Cr2Si2Te5S, sheet by LDA (remark: doubtful) => ionisation energy 5.44 eV
Hf2Zr2Se5S3, sheet by HSE06 => ionisation energy 6.32 eV
monoclinic In2ScAlN4 (Cm, No. 8), (0 1 0) slab, 5.2 Å slab by PBE => ionisation energy 4.64 eV
trigonal Ga3PAsSb (P3m1, No. 156), (11-20) slab, 4.1 Å slab by HSEsol => ionisation energy 5.66 eV
aluminum phosphide, sheet by r²SCAN => ionisation energy 5.55 eV
orthorhombic GeHfO4 (Cmmm, No. 65), (1 0 0) slab, 9.8 Å slab by PBE => ionisation energy 7.64 eV
tetragonal ordered Sc0.8In0.2N (I4/mmm, No. 139), (1 1 0) slab, 4.5 Å slab by r²SCAN => ionisation energy 3.81 eV
Bi2Sb4Te6Se3, sheet by PBE => ionisation energy 5.17 eV
hexagonal boron nitride (P-6m2, No. 187), sheet, layer count 1 by revPBE => ionisation energy 5.71 eV
orthorhombic ordered Si0.5Ge0.5 (Ama2, No. 40), (0 1 0) slab, H-terminated 22.2 Å slab by PBE => ionisation energy 4.51 eV
trigonal ordered InAs0.5Sb0.5 (P3m1, No. 156), (11-20) slab, 4.5 Å slab by PBE => ionisation energy 5.11 eV
trigonal ordered Ga0.5Al0.5N (P3m1, No. 156), (11-20) slab, 4.7 Å slab by HSE06@PBE => ionisation energy 6.32 eV
indium monosulfide, sheet by PW91 => ionisation energy 6.46 eV
orthorhombic ordered Sn0.5Ge0.5O2 (Cmmm, No. 65), (1 0 0) slab, 12.9 Å slab by LDA => ionisation energy 8.28 eV
wurtzite aluminum nitride (P63mc, No. 186), (11-20) slab, 6.3 Å slab by PBEsol => ionisation energy 5.90 eV; vs measured: AlN (P63mc): ionisation energy 9.5 eV (air-exposed epitaxial film, unchanged after sputter and anneal, synchrotron ARUPS)
Ba2LaSbO6 (C2/m), (010) surface, 9.1 Å film by PBE0@PBE => ionisation energy 6.69 eV
orthorhombic germanium selenide, sheet, 2L by HSE06@PBE => ionisation energy 4.80 eV; vs measured: GeSe (orthorhombic (GeS-type, Pnma)): ionisation energy 5.47 eV (photoemission)
trigonal SnSSe (P3m1, No. 156), sheet, 2L by r²SCAN+rVV10 => ionisation energy 6.31 eV
tetragonal zirconia (P42/nmc, No. 137), (1 0 0) slab, 9.1 Å slab by r²SCAN => ionisation energy 5.30 eV
monoclinic ordered In0.75Ga0.25Se (Cm, No. 8), sheet, layer count 1 by r²SCAN+D3(BJ) (remark: doubtful) => ionisation energy 6.18 eV
SnSi5 (P3m1), (11-20) surface, 6.0 Å film, hydrogen-capped by PW91 => ionisation energy 4.92 eV
monoclinic WMoS2Se2 (Cm, No. 8), sheet, layer count 1 by r²SCAN+rVV10 => ionisation energy 5.71 eV
hexagonal-diamond Ge (P63/mmc), (10-10) surface, 6.9 Å film, hydrogen-capped by HSE06 => ionisation energy 4.85 eV
monoclinic NaLi2Sc3N3Cl3 (Cm, No. 8), (0 1 0) slab, 10.0 Å slab by PBEsol => ionisation energy 4.64 eV
anhydrite (calcium sulfate), (0 0 1) slab, 3.5 Å slab by PBEsol => ionisation energy 6.86 eV
Al2CTe, (11-20) film, thickness: approx. 7 Å, indexing: ordered cell, substitution: Se for outermost Te by HSE06 => ionisation energy 5.42 eV
orthorhombic CaHgF4 (Cmmm, No. 65), (0 1 0) slab, 11.1 Å slab by PBE => ionisation energy 7.03 eV
trigonal AlBN2 (P3m1, No. 156), (11-20) slab, 4.3 Å slab by PBE0@PBE => ionisation energy 6.23 eV
wurtzite zinc selenide, (10-10) slab, 10.4 Å slab by PBEsol => ionisation energy 5.66 eV; vs measured: ZnSe (F-43m): ionisation energy 6.82 eV (vacuum-cleaved surface)
aluminum tantalate, (001) film, approx. thickness 10 Å, Se instead of the outermost O by SCAN => ionisation energy 6.32 eV
ordered In0.5Ga0.5N, (11-20) film, ca. 8 Å thick, in the ordered crystal's own setting by rSCAN => ionisation energy 5.64 eV
PbSiCTe, neutral antisite Te on the Pb sublattice (Te_Pb) in a sheet, supercell of 36 atoms by HSE06 (remark: doubtful) => ionisation energy 3.29 eV